DFT results

When Ti₇InN₂ (space group Fm-3m) is calculated with MS1, the energy of formation is -0.85 eV per atom. In experiments on NiSi (Pnma), the highest zone-centre phonon is 398 cm⁻¹ (film, Raman scattering at room temperature). We ran HSE06 hybrid DFT on ε-FeSi-type nickel monosilicide (-1% (001) biaxial strain) (remark: without LO-TO splitting) and found that its top optical phonon is 387 cm⁻¹. We ran B3PW91 on KTlPb₂Br₆ (space group R3) and found that its calculated smallest direct gap is 3.572 eV. We ran r2SCAN meta-GGA on VP2 (space group C2/m) and found that its volume is 13.6 Å³ per atom. When Si6CGe5 (space group C2) is calculated with r2SCAN meta-GGA, the lattice constant a is 11.89 Å, the lattice constant b is 5.333 Å, the lattice constant c is 7.562 Å, the density is 3.965 g/cm³, the mean distance to the nearest neighbour is 2.194 Å and the β of the conventional cell is 108.2 °. When AgMn₂TlTe₄ (space group I-42m) is calculated with DFT-LDA, the mean electron mass is 0.58 electron masses. When AgCu₂PS₄ (space group Pmn2₁) (+2.4% uniaxial strain parallel to [010]) is calculated with DFT (PBEsol), the lowest optical phonon at the zone centre (negative if imaginary) is 43.81 cm⁻¹. We ran rVV10 on SiAsS (space group P-1) (ε = +2.4% along [100], all other strain components zero) and found that its lowest optical phonon at the zone centre (negative if imaginary) is 102.1 cm⁻¹. We ran DFT (PBEsol) on Ba₂YSbO₆ (space group R-3) and found that its density is 6.517 g/cm³, its mean distance to the nearest neighbour is 2.201 Å, its lattice constant a is 5.939 Å and its mean distance from the Y site to its 6 nearest neighbours is 2.206 Å. We ran revPBE0 on KBa₂SbO₅ (space group Immm) (using the KBa₂BiO₅ cell parameters) and found that its calculated smallest direct gap is 4.544 eV. When CaSc2SnO6 (space group R3) is calculated with WC (remark: doubtful: it includes the strain energy of another functional's geometry), the energy of formation is -2.95 eV per atom. When BeMgCd₂Te₄ (space group P-42m) (+0.8% (001) biaxial strain) is calculated with r2SCAN meta-GGA, the static permittivity is 9.6. When BSiPN₄ (space group R3) is calculated with PET-OMat-S (machine-learned potential), the elastic constant C44 is 43.96 GPa, the Poisson's ratio (Hill average) is 0.301, the longitudinal speed of sound in a polycrystal is 11.51 km/s, the transverse speed of sound in a polycrystal is 6.143 km/s and the elastic Debye temperature is 893.8 K. When La2ScGe2 (space group Immm) is calculated with optB86b-vdW, the density of states within about 0.2 eV of the Fermi level is 0.974 states/eV per atom. We ran r2SCAN meta-GGA on KScTe₂ (space group R3m) and found that its mean electronic relative permittivity is 7.010 and its long-wavelength refractive index (mean over directions) is 2.648. When BaSrMgP₂ (space group Cmc2₁) is calculated with r2SCAN meta-GGA, the mean electron mass is 0.39 electron masses. When aluminum niobate (AlNbO₄) (space group F-43m) (at 2 GPa) is calculated with HSE06 hybrid DFT, the calculated band gap is 6.62 eV. When HgGaSeI (space group P3m1) is calculated with HSE06+D3, the highest zone-centre vibration of the computed cell is 266.8 cm⁻¹. When In₃Al₂As₂P₃ (space group Imm2) is calculated with DFT (PBEsol), the energy of formation is -0.31 eV per atom. When Cs2CuPbF6 (space group Fm-3m) is calculated with TM, the net moment is 0.10 μB per atom. We ran DFT (PBEsol) on CdHgSnGeAs₄ (space group I-4) and found that its energy of formation is 0.01 eV per atom. We ran DFT (PBEsol) on TiNb4 (space group R-3m) and found that its bulk modulus is 167 GPa. We ran M05-2X on InGa₃Al₂As₆ (space group P3m1) and found that its calculated smallest direct gap is 3.511 eV. When WAg₂Ni (space group P4/mmm) is calculated with PBEsol+SOC, the density of states within about 0.2 eV of the Fermi level is 1.174 states/eV per atom.